DFT results

formula  symmetry  case  functional  remark  result  observed
Ga3Ge2O14SbSr3  P321, trigonal  under biaxial strain of +1.5% in the (0001) plane  DD-RSH-CAM  -  calculated energy band gap 7.03 eV  -
Hf4Sn2TiZr  I4/mmm, tetragonal  -  LDA  doubtful: it includes the strain energy of another functional's geometry  energy relative to the composition-weighted average of Zr5TiSn2 and Hf5TiSn2 in their I4/mmm forms 5.105 meV per atom  -
Cu2Nb2Sr  I4/mmm, tetragonal  -  r2SCAN+SOC  -  mean density of states in a window of roughly ±0.2 eV centred on E_F 0.984 states/eV per atom  -
GaBNAs  P-6m2  +1% biaxial strain in the (0001) plane, other dimensions held  B3PW91  -  calculated minimum direct band gap 1.084 eV  -
MnTa5  P4/mmm, tetragonal  -  HSE06  without LO-TO splitting  maximum zone-center phonon frequency (no LO-TO splitting) 268 cm⁻¹  -
Cd4S3SeTe2Zn2  C2, monoclinic  -  revPBE0  -  calculated energy band gap 2.12 eV  -
AlNbNiRu  I-4m2, tetragonal  at 4 GPa  HSE06  -  minimum optical phonon frequency ω_min at the Γ point (imaginary modes negative) 163.1 cm⁻¹  -
L10 NiFe  P4/mmm  +1% biaxial strain in the (110) plane  LAK  -  net spin moment 1.82 μB/atom  unstrained Fe0.5Ni0.5 (alloy, Fm-3m): saturation moment per atom = 1.69 μB (experimental value quoted from Swartzendruber et al.)
Al2O3  R-3, rhombohedral  -  LDA  -  calculated energy band gap 5.96 eV  Al2O3 (sapphire, R-3c): band gap = 9.25 eV
BeO  F-43m  at 4 GPa  PBEsol  -  average lattice thermal conductivity at room temperature 450.8 W/mK; κ_l,avg (300 K, no isotope scattering) 461.7 W/mK  BeO (alpha, P63mc) at ambient pressure: thermal conductivity = 272 W/(m K) (300 K)
LiN3  I4/mcm, tetragonal  -  LDA  -  one-third of the trace of the high-frequency dielectric tensor 3.377; polarization-averaged long-wavelength refractive index 1.838; signed birefringence (n_ε − n_ω) -0.402; minimum optical phonon frequency ω_min at the Γ point (imaginary modes negative) -84.14 cm⁻¹  -
SSeTe2Zn4  R3m, rhombohedral  -  MACE-MPA-0 (machine-learned potential)  -  bulk modulus B 47 GPa  -
Ga2GeRu2  P-3m1, trigonal  -  PBEsol+DMFT  -  long-time d-shell moment in the paramagnet (maximum over sites) 0.069 Bohr magnetons; max. instantaneous d moment 1.464 Bohr magnetons; quasiparticle mass enhancement 1/Z 1.127  -
Cd3Cu2ZnO6  C2  -  BLYP  doubtful  formation energy from the elements -0.99 eV atom⁻¹  -
Au2InO6Sc  P2/m, monoclinic  -  PBEsol  without LO-TO splitting  maximum zone-center phonon frequency (no LO-TO splitting) 754 cm⁻¹  -
Cu2Ge4TiV  P4mm, tetragonal  -  PBEsol  without LO-TO splitting  maximum zone-center phonon frequency (no LO-TO splitting) 281 cm⁻¹  -
SiGe  P3m1  at 1.5 GPa  PET-OMAD-S (machine-learned potential)  without LO-TO splitting  maximum zone-center phonon frequency (no LO-TO splitting) 410 cm⁻¹  Si0.5Ge0.5 (diamond-type random alloy, Fd-3m): highest zone-centre phonon = 490 cm⁻¹ (film, 300 K, Raman scattering)
N6Zn  C2, monoclinic  biaxially strained by -2.4% in the (001) plane, cell otherwise fixed  r2SCAN  without LO-TO splitting  maximum zone-center phonon frequency (no LO-TO splitting) 2239 cm⁻¹  -
BrClH2K4O2  Pm, monoclinic  -  SevenNet-l3i5 (machine-learned potential)  -  bulk modulus B 14 GPa  -
Ca3SnTe4  Pm-3m, cubic  -  PBEsol  doubtful: the cell and its end members may not have kept one structure  energy relative to the composition-weighted average of SnTe and CaTe in their Fm-3m forms 19.87 meV per atom  -
PdSiZr  Pnma, orthorhombic  -  PET-OMAD-S (machine-learned potential)  -  bulk modulus B 156 GPa  -
Pd5Sn7  I4mm  -4.5% uniaxial strain along [100], other dimensions held  PET-OMat-S (machine-learned potential)  without LO-TO splitting  maximum zone-center phonon frequency (no LO-TO splitting) 209 cm⁻¹  -
PNO  I212121  +2% biaxial strain in the (010) plane  PBEsol  -  elastic strain energy 4.783 meV per atom; mean biaxial stress (tension positive) 3.374 GPa  -
ScAgF4  P4/mmm  -  rev-vdW-DF2  -  formation energy from the elements -2.96 eV atom⁻¹  -
PbRh2Sn3  Fmm2, orthorhombic  -  r2SCAN  -  formation energy from the elements -0.28 eV atom⁻¹  -
Mg2S4SeZn3  I-4m2, tetragonal  -  HSE06  -  formation energy from the elements -1.17 eV atom⁻¹  -
LaScPt2Zn  I-4m2  -3% biaxial strain in the (001) plane  HSEsol  -  volume per atom 19.7 A^3/atom  -
Ta2AuAl  I4/mmm  -  LDA  -  formation energy from the elements -0.27 eV atom⁻¹  -
ordered Mg3Ga0.5Al0.5  Amm2, orthorhombic  -  r2SCAN+rVV10  -  volume per atom 20.4 A^3/atom  -
hcp Ru  P6_3/mmc, hexagonal  -  r2SCAN  -  C13 191.3 GPa; C33 683.1 GPa; C44 197.0 GPa; Poisson's ratio from the Hill-averaged bulk and shear moduli 0.248; polycrystalline longitudinal sound velocity 7.050 km/s; S-wave velocity of the polycrystalline material 4.078 km/s  C13 = 167.3 GPa, C33 = 640.5 GPa (hexagonal, single crystal, 293 K, ultrasonic), C44 = 189.1 GPa, Poisson's ratio = 0.251 (hcp), longitudinal speed of sound = 6.78 km/s (single crystal, 295 K), transverse speed of sound = 3740 m/s (hcp)
AgBiO8W2  P-1, triclinic  -  PBEsol  -  hole eff. mass (directional harmonic avg.) 1.781 m0; G_H 39.37 GPa; Hill Young's modulus E_H 102.6 GPa; Poisson's ratio from the Hill-averaged bulk and shear moduli 0.303; polycrystalline longitudinal sound velocity 4.090 km/s  -
Nb2TaTi  F-43m, cubic  -  BEEF-vdW  -  minimum optical phonon frequency ω_min at the Γ point (imaginary modes negative) 102.1 cm⁻¹  -